Calculations on CuHg2GaTe3S (space group P1) with PET-OMat-S (machine-learned potential) yield an enthalpy of formation of -0.24 eV atom⁻¹.
With HISS, we obtain for ZrPtZn2 (space group Cmcm) a calculated Eg of 0.00 eV.
With PBEsol, we obtain for ZnCd2Se3 (space group P3m1) (-3% axial strain in the [0001] direction) a total energy per atom referenced to zero strain of 5.183 meV atom⁻¹ and a uniaxial stress (tension positive) of -2.062 GPa.
With HSE06, we obtain for TaMoZn4 (space group F-43m) (in the ZrMoZn4 lattice) a density of states within about 0.2 eV of the Fermi energy of 0.291 states/eV per atom.
Calculations on Zn2GaPN4 (space group I-4) (+3% (001) biaxial strain, out-of-plane dimension fixed) with LDA yield a total energy per atom referenced to zero strain of 24.65 meV atom⁻¹ and an average in-plane stress (tensile positive) of 11.87 GPa.
With GFN1-xTB (tight binding), we obtain for ordered InP0.75As0.25 (space group P3m1) a cell volume per atom of 27.0 Å³/atom.
With optB88-vdW, we obtain for AgInAu2 (space group Pmm2) (remark: doubtful: it includes the strain energy of another functional's geometry) an enthalpy of formation of -0.07 eV atom⁻¹.
With HSE06, we obtain for alpha-Zr2N2S (-0.8% axial strain in the [0001] direction) a calculated lowest direct bandgap of 2.612 eV.
With optB86b-vdW, we obtain for NbZn2Si (space group P4/mmm) a cell volume per atom of 14.7 Å³/atom.
Calculations on chalcopyrite AgGaTe2 (-0.75% axial strain in the [110] direction) with MACE-MPA-0 (machine-learned potential) (remark: without LO-TO splitting) yield a maximum zone-center phonon frequency (no LO-TO splitting) of 183 1/cm.
With PET-OMat-S (machine-learned potential), we obtain for SrAg2Te2 (space group P-3m1) (remark: without LO-TO splitting) a maximum zone-center phonon frequency (no LO-TO splitting) of 124 1/cm.
With PBEsol, we obtain for Ta2V (space group I4/mmm) (remark: without LO-TO splitting) a maximum zone-center phonon frequency (no LO-TO splitting) of 217 1/cm.
Calculations on CsRbK2CdAs2 (space group R3m) with SCAN+rVV10 (remark: doubtful: it includes the strain energy of another functional's geometry) yield an enthalpy of formation of -0.50 eV atom⁻¹.
With r2SCAN, we obtain for ZrTiPtSe6 (space group P3m1) a density of states within about 0.2 eV of the Fermi energy of 0.151 states/eV per atom.
With LAK, we obtain for Y2CuIn (space group Fm-3m) a density of states within about 0.2 eV of the Fermi energy of 0.607 states/eV per atom and a mean magnitude of the group velocity on the Fermi surface of 3.369 10⁵ m/s.
Calculations on BaPdAlGa (space group R3m) (in the BaPdZnGa lattice) with PBEsol yield a density of states within about 0.2 eV of the Fermi energy of 0.721 states/eV per atom, a mean magnitude of the group velocity on the Fermi surface of 3.706 10⁵ m/s, a direction-averaged Drude plasma frequency of 4.069 eV, a basal-plane Drude plasma energy ħω_p of 4.489 eV, a product of resistivity and electron mean free path, averaged over directions of 16.18 10⁻¹⁶ Ω m² and a bulk resistivity × MFP, basal plane of 16.02 10⁻¹⁶ Ω m².
Calculations on ordered GeZr0.5Ti0.5O4 (space group Imm2) with PBEsol yield a cell volume per atom of 10.5 Å³/atom.
Calculations on TiGeO4 (space group P2/c) (on the lattice of SnGeO4) with LDA yield a calculated lowest direct bandgap of 2.124 eV.
Calculations on SrSn2Te3 (space group C2/m) with AM05 yield a cell volume per atom of 33.4 Å³/atom.
With r2SCAN, we obtain for LaAuAs (space group P6_3/mmc) (remark: without LO-TO splitting) a maximum zone-center phonon frequency (no LO-TO splitting) of 190 1/cm.
With HSE06, we obtain for W2MoNi (space group P4/mmm) a calculated Eg of 0.00 eV.
Calculations on TiRhZn (space group P-3m1) with MS2 (remark: doubtful: it includes the strain energy of another functional's geometry) yield an enthalpy of formation of -0.60 eV atom⁻¹.
Calculations on VAlO3 (space group R-3) with PBEsol yield a lowest optical phonon frequency at Γ (imaginary shown as negative) of 119.1 1/cm.
Calculations on TiAl3-type Pd3In (+1% biaxial strain parallel to (110)) with r2SCAN+SOC yield a density of states within about 0.2 eV of the Fermi energy of 0.388 states/eV per atom, a mean magnitude of the group velocity on the Fermi surface of 6.803 10⁵ m/s, a total energy per atom referenced to zero strain of 2.030 meV atom⁻¹ and an average in-plane stress (tensile positive) of 2.030 GPa.
Calculations on HfRhP (space group P-62m) (in the TaRhP lattice) with PBEsol yield an electron-phonon resistivity at 300 K of 113.8 μΩ cm.
With r2SCAN, we obtain for ordered Hf0.75Ti0.25Ir (space group Imm2) (-1.5% (100) biaxial strain, out-of-plane dimension fixed) a density of states within about 0.2 eV of the Fermi energy of 0.604 states/eV per atom, a total energy per atom referenced to zero strain of 12.75 meV atom⁻¹ and an average in-plane stress (tensile positive) of -8.396 GPa.
Calculations on rutile-type SiO2 with B3PW91 yield a calculated lowest direct bandgap of 7.881 eV. In the lab, it shows an optical gap of 8.75 eV (single crystal, 290 K, optical absorption threshold).
With PBEsol, we obtain for PdSeO4 (space group C2/c) (+1.2% axial strain in the [100] direction) a cell volume per atom of 15.8 Å³/atom.
With PET-MAD-S 1.6 (machine-learned potential), we obtain for AgCuTl2Te4 (space group I-4) an enthalpy of formation of -0.19 eV atom⁻¹.
With PBEsol, we obtain for ordered Mg0.5Cd0.5Se0.5Te0.25S0.25 (space group P1) a direction-averaged hole mass mh (harmonic mean) of 0.352 m0, a G_VRH of 14.90 GPa, a Hill-averaged Young's modulus of 40.52 GPa, a maximum zone-centre vibrational frequency of the computational cell of 320.6 1/cm, an enthalpy of mixing ΔH_mix from the Cc end members MgCdSeTe and MgCdSeS of 10.57 meV atom⁻¹ and a Poisson's ratio (Hill) of 0.360.
With HSE06, we obtain for Mg2PtRhCu4 (space group I4/mmm) a density of states within about 0.2 eV of the Fermi energy of 0.205 states/eV per atom.
Calculations on Ba2AuCu (space group R3m) (-1.2% uniaxial strain along [1-100]) with r2SCAN yield a calculated Eg of 0.00 eV.